Compound; Symmetry; Case; Method; Result; observed
MnO; P63mc; on the lattice of CdO; r²SCAN; frequency of the lowest Γ-point optical mode (negative values denote imaginary frequencies) 107.8 cm⁻¹; -
Zr (zirconium); Fm-3m, #225; -; r²SCAN; atomic volume 23 Å3/atom; Zr (Im-3m): volume = 23.72 Å³/atom (diffraction)
BaZnO2 (barium zinc oxide); Cmcm, #63; at 5 gigapascals; HSE06; theoretical smallest valence-to-conduction band gap at the same k-point 4.045 eV; -
CaCuAl; P-62m, #189; -; r²SCAN; atomic volume 20 Å3/atom; -